DFT-HSE06 gives β-iron disilicide a calculated smallest direct gap of 1.752 eV and a hole mass (harmonic mean over directions) of 0.263 m_e. Measurements on it find a smallest direct gap of 0.85 eV (beta, optical) and a hole mass of 0.9 m_e (multi-band fit to Udono's measured conductivity).
r²SCAN+D4 predicts that CH6N4O4 (P21/c) has a calculated smallest direct gap of 2.824 eV.
r²SCAN+SOC gives MgNa2Br2Cl2 (I4/mmm, No. 139) a calculated smallest direct gap of 4.598 eV.
optB88-vdW gives Al2GaAs3 (P3m1, No. 156) ((0001) plane strained biaxially by +3.6%) a calculated smallest direct gap of 0.485 eV.
HSE12s predicts that SnTiZrS6 (R3, No. 146) ((0001) plane strained biaxially by +2%) has a calculated smallest direct gap of 1.740 eV.
DFT-HSE06 gives Ag3Na2RbP2 (R-3m, No. 166) a calculated smallest direct gap of 1.369 eV and a hole mass (harmonic mean over directions) of 0.358 m_e.
DFT-HSE06 predicts that CdNa2Br4 (Cmmm, No. 65) (-2.25% axial strain in the [001] direction) has a calculated smallest direct gap of 4.379 eV, a median energy of the optical transitions of 9.523 eV, an energy relative to the unstrained cell of 1.827 meV/atom and a uniaxial stress, positive in tension of -0.733 GPa.
LC-ωPBE gives C9H5N (P-1) (+0.75% biaxial strain in the (001) plane) a calculated smallest direct gap of 9.166 eV.
r²SCAN+rVV10 gives tin monosulfide (P21/m, No. 11) ((001) plane strained biaxially by +1%) a calculated smallest direct gap of 0.997 eV. As measured, unstrained SnS (α, orthorhombic) has a smallest direct gap of 1.3 eV.
DSH gives InAlSe2 (I-42d) a calculated smallest direct gap of 2.460 eV.
DFT-r2SCAN gives SrTiPb2O6 (P4mm) a calculated smallest direct gap of 1.797 eV.
evGW@r²SCAN gives HfO2 (Pbcn) a calculated smallest direct gap of 7.367 eV. When HfO2 (monoclinic, P21/c) is measured, the smallest direct gap is 5.61 eV (powder, 300 K, diffuse reflectance).